Computed values

With PET-OMAD-S (machine-learned potential), we obtain for the (110) surface of MgZrN2 [I41/amd] (11.0 Å film) a surface energy per unit area of 2.65 J/m².

Calculations on a (100) slab of BaSr4Ca8 [C2/m] (18.9 Å thick layer) with HSEsol yield a computed bandgap energy of 0.00 eV.

With hybrid DFT (HSE06), we obtain for a neutral missing calcium atom in CaMg2Cu4 [I4/mmm] (pure-element reservoirs, 28-atom supercell) (remark: doubtful: it includes the strain energy of another functional's geometry) a formation energy E_f of 2.42 eV.

Calculations on a neutral magnesium antisite on the zinc site in Sr3Mg9Zn2 [Immm] (pure-element reservoirs, 42-atom supercell) with vdW-DF3-opt1 (remark: doubtful: it includes the strain energy of another functional's geometry) yield a formation energy E_f of 0.20 eV.

Calculations on tin-site gallium in Sn2Nb2O7 [C2/m] (Ga doping level: 25%) with GW (G₀W₀@HSE06) yield a computed largest gap near EF of 2.032 eV and a computed E_gap (HOMO-LUMO) of 2.032 eV. In the lab, undoped Sn2Nb2O7 (pyrochlore, cubic, Fd-3m) shows a band gap of 2.22 eV (powder, UV-vis diffuse reflectance).

With BEEF-vdW, we obtain for W4S6TeSe [Pm] a hole conductivity effective mass (directional harmonic mean) of 1.065 m₀ and an energy relative to the composition-weighted average of W2S3Se and W2S3Te in their P2/m forms of 1.890 meV per atom.

With WC, we obtain for the (100) surface of TaRhNiCu [I-4m2] (5.7 Å film) an electron work function of 4.36 eV.

With WC, we obtain for VCr2Mn [F-43m] (remark: doubtful) a magnetic moment per atom of 0.02 Bohr magnetons per atom.

With DFT (r2SCAN), we obtain for a neutral potassium antisite on the rubidium site in Cs4RbKSb2 [P-6m2] (supercell of 32 atoms) a computed largest gap near EF of 0.480 eV and a computed E_gap (HOMO-LUMO) of 0.480 eV.

Calculations on a (100) slab of Sr3Cr2O8 [C2] (12.9 Å thick layer) with hybrid DFT (HSE06) (remark: doubtful: the run may have ended in a false, metastable or unconverged electronic or spin state) yield an electron work function of 4.38 eV.

Calculations on NaAuI3 [C2/m] with PET-MAD-S 1.6+D3(BJ) (machine-learned potential) yield a volume per atom of 34.5 Å³/atom.

With DFT-LDA, we obtain for In2Te [Cmcm] (remark: doubtful: it includes the strain energy of another functional's geometry) a heat of formation of -0.17 eV/atom. Experiment gives In2Te (phase not stated) a formation enthalpy of -19 kcal/mol (298 K).